Formula & Space group & System & Theory & Remark & Result & observed \\
\hline
Pb$_{2}$SSe & P4/mmm & (110)-oriented surface, 12.0 Å thick layer & DFT (PBE) & doubtful: it includes the strain energy of another functional's geometry & surface energy 0.24 J m-2 & - \\
Ge$_{4}$SiSn$_{3}$ & P-43m & - & PET-OMat-S (machine-learned potential) & - & Voigt–Reuss–Hill shear modulus 30.34 GPa; polycrystalline Young's modulus (Hill) 75.82 GPa; enthalpy of mixing ΔH$_{mix}$ from the F-43m end members SiGe and SnGe 31.17 meV atom⁻¹; Poisson's ratio ν$_{H}$ in the Hill approximation 0.249; Vickers hardness (empirical model) 4.581 GPa; longitudinal wave velocity of the polycrystalline aggregate 4.248 km/s & - \\
O$_{2}$Si & I4$_{1}$/amd & (100)-oriented surface, 7.0 Å thick layer & DFT (PBEsol) & - & mean NN distance 1.701 Å; film thickness (nucleus to nucleus) 5.483 Å; shortest interatomic distance d$_{min}$ 1.628 Å & - \\
CaO$_{4}$S & Pmn2$_{1}$ & - & vdW-DF-cx & - & theoretical widest band gap in the vicinity of the Fermi level 6.018 eV; theoretical energy separation between the highest filled and lowest empty states 6.018 eV & - \\
Ge$_{4}$SSe$_{2}$Te & Pm & - & HSE06@PBE & doubtful: the step to a band edge, which was taken from another method's bands, may not hold here & theoretical widest band gap in the vicinity of the Fermi level 1.204 eV; theoretical energy separation between the highest filled and lowest empty states 1.204 eV & - \\
LaSi$_{2}$Ti & Pmn2$_{1}$ & (110)-oriented surface, 10.1 Å thick layer & DFT (PBE) & - & work function Φ 2.94 eV & - \\
rhombohedral Cl$_{3}$Cr & R-3 & - & DFT (PBE) & - & largest atomic spin magnetic moment 2.645 μ_B & ordered moment 2.86 μB (for Cr, at 5.5 K, by neutron diffraction, on a single crystal) \\
Si$_{2}$Sr & P4$_{3}$32 & (001)-oriented surface, 8.1 Å thick layer & r2SCAN meta-GGA & - & surface energy 0.93 J m-2 & - \\
rock-salt NaBr & Fm-3m & neutral Na vacancy, 32-atom cell, Na-rich & SevenNet-l3i5 (machine-learned potential) & - & defect formation enthalpy ΔH$_{f}$ 3.12 eV & - \\
PbSe$_{2}$Ta & P-6m2 & (11-20)-oriented surface, 8.5 Å thick layer & AM05 & - & work function Φ 3.99 eV & - \\
NbPdS$_{6}$Ta & - & neutral palladium-on-sulfur antisite (site 1 of 6) in a sheet, 27-atom supercell & DFT-LDA & doubtful: the average over energy may be far from the value at the Fermi level itself, and can even change the other way & density of states N(E) averaged over approximately E$_{F}$ ± 0.4 eV 0.194 states/eV per atom & - \\
Fe2SSe & P4mm & sheet, 3 layers & DFT (PBEsol) & doubtful & density of states N(E) averaged over approximately E$_{F}$ ± 0.2 eV 0.628 states/eV per atom & - \\